Simulation summary

[HSE06] In₅P₂As₃ (Cm, no. 8): calculated band gap = 0.8 eV; vs experimental value: In5P2As3 (alloy, F-43m): band gap = 0.79 eV (film, 77 K, photoluminescence)
[SOGGA11] LiRbGeF₆ (P312, no. 149): calculated band gap = 6.3 eV
[r²SCAN] Cr₃Sr₂As₂O₂ (I4̄m2, no. 119), at 8 GPa: calculated band gap = 0.0 eV
[HSE06] Ba2Zn (C2/m): calculated band gap = 0.0 eV